Calculated properties

[DFT (r2SCAN)] B8AsP3Sb4 [C2]: mean distance from the B site to its 4 nearest neighbours = 2.136 Å
[DFT (r2SCAN)] BiO2 [C2/c], +1.5% biaxial strain in the (100) plane: volume = 15 Å³ per atom; vs observed: unstrained BiO2 (C2/c): volume = 13.98 Å³/atom (diffraction)
[DFT (r2SCAN)] La2Ga2ZnCd [P-3m1]: density = 6.693 g/cm³, mean distance to the nearest neighbour = 2.880 Å, lattice constant a = 4.613 Å, lattice constant c = 16.02 Å, mean distance from the Ga site to its 3 nearest neighbours = 2.664 Å
[DFT (PBEsol)] LaCuOTe [P4/nmm]: electron effective mass = 0.44 electron masses
[r2SCAN+rVV10] Pb4GeS2Se3 [R-3m]: formation energy = -0.6 eV per atom
[DFT (r2SCAN)] Li2ZnTi3O8 [P2_13], -1.6% equibiaxial strain in (001): volume = 10 Å³ per atom
[hybrid DFT (HSE06)] KSeO4 [P-1], uniaxial strain ε = +0.75% along [100]: longest distance from O to its first shell of neighbours = 1.615 Å, mean transverse strain = -0.241 %
[DFT (r2SCAN)] TaW6Co [P4/mmm], on the lattice of TaW6Mo: mean distance to the nearest neighbour = 2.746 Å, mean distance from the Co site to its 8 nearest neighbours = 2.739 Å
[DFT (r2SCAN)] TaPt6Pb [P4/mmm]: elastic constant C33 = 271.0 GPa, elastic constant C44 = 25.52 GPa, Poisson's ratio (Hill average) = 0.393, longitudinal speed of sound in a polycrystal = 3.735 km/s, transverse speed of sound in a polycrystal = 1.565 km/s, elastic Debye temperature = 207.1 K
[DFT (r2SCAN)] Ta5W2 [C2/m], -1% equibiaxial strain in (001): longest distance from W to its first shell of neighbours = 2.815 Å, strain normal to the (001) plane = 0.943 %
[Stillinger-Weber (force field)] Zn7S3Se4 [Imm2], under biaxial strain of +1% in the (001) plane, other dimensions fixed: energy relative to the unstrained cell = 2.269 meV/atom, mean in-plane stress, positive in tension = 1.669 GPa
[DFT (r2SCAN)] CoNiSi2 [Pmn2_1], under +1.8% shear between [010] and [001]: density of states within about 0.4 eV of the Fermi level = 0.383 states/eV per atom, energy relative to the unstrained cell = 1.826 meV/atom, shear stress = 2.788 GPa